Computed values

LDA run on HfTiGe2O8 [I-4m2] finished: computed energy band gap = 2.93 eV
PBE+D3+SOC run on γ-indium(II) selenide [R3m] finished: computed energy band gap = 0.27 eV [experiment: band gap 1.32 eV (rhombohedral, indirect)]
HSE06@PBE run on GaAlN₂ [P3m1] finished: computed energy band gap = 3.97 eV
PBE run on InAlAsP [Pmm2], on the lattice of InGaAsP finished: computed energy band gap = 0.83 eV
LDA run on PdAu₃ [Pm-3m], on the lattice of NiAu3 finished: computed energy band gap = 0.00 eV
WC run on CdZnGeO₄ [Imma], +1.5% biaxial strain in the (010) plane finished: computed energy band gap = 0.72 eV
GW (G0W0@PBE) run on potassium iodide (KI) [P6₃/mmc], at 2 GPa finished: computed energy band gap = 6.03 eV [experiment: KI (Fm-3m) at ambient pressure: band gap 6.3 eV]
HSE06 run on RbCl [Fm-3m], on the lattice of KCl finished: computed energy band gap = 6.96 eV [experiment: unstrained RbCl (rocksalt, Fm-3m): band gap 8.2 eV (80 K, direct, Γ15(3/2)-Γ1 interband threshold, optical absorption)]
PBEsol0 run on barium monotelluride (BaTe) [Fm-3m], on the lattice of SrTe finished: computed energy band gap = 2.23 eV
HSE06@PBE run on WMoSe2Te2 [P3m1], +1% biaxial strain in the (0001) plane finished: computed energy band gap = 0.95 eV
PBEsol run on Sr₂Ag₂AsPb [P-6m2] finished: computed energy band gap = 0.00 eV
HSE06 run on tetragonal ZrOS [P4/nmm], +2% biaxial strain in the (001) plane finished: computed energy band gap = 1.78 eV
GW (G0W0@PBE) run on brucite-type CdH₂O₂ finished: computed energy band gap = 3.39 eV [experiment: CdH2O2 (P-3m1): band gap 4.45 eV (nanostructure, 40 nm, optical absorption)]
GW (G0W0@PBE) run on tetragonal PbTiO3 [P4mm] (remark: doubtful: the step to a band edge, which was taken from another method's bands, may not hold here) finished: computed energy band gap = 3.83 eV
PBE+D3(BJ) run on PbSiN₂ [P3m1], +1% biaxial strain in the (0001) plane, other dimensions held finished: computed energy band gap = 0.90 eV
PBE run on HfTi3Si4 [P21/m], -1.5% biaxial strain in the (001) plane finished: computed energy band gap = 0.00 eV
LDA run on WMoSe4 [P-6m2], on the lattice of WMoS4 finished: computed energy band gap = 0.53 eV [experiment: Mo0.5W0.5Se2 (monolayer, P63/mmc): optical gap 1.57 eV (monolayer, 300 K, photoluminescence)]
PBE run on YScInN₃ [P3m1] finished: computed energy band gap = 1.19 eV
HSE06@PBE run on CaAl₂HfO₆ [Imm2], at 6 GPa finished: computed energy band gap = 6.06 eV
HSE06 run on HfVSe4 [Cmmm], +3% uniaxial strain along [100] finished: computed energy band gap = 0.00 eV
PBEsol run on RbNbS₃ [Amm2] finished: computed energy band gap = 0.00 eV
HSE06@PBE run on AlGaB₂N₄ [Amm2], -1% uniaxial strain along [001] finished: computed energy band gap = 4.50 eV
LDA run on Ge3Sn3N8 [Pm] finished: computed energy band gap = 0.89 eV
PBEsol run on BeNi [Pm-3m], +0.8% biaxial strain in the (001) plane finished: computed energy band gap = 0.00 eV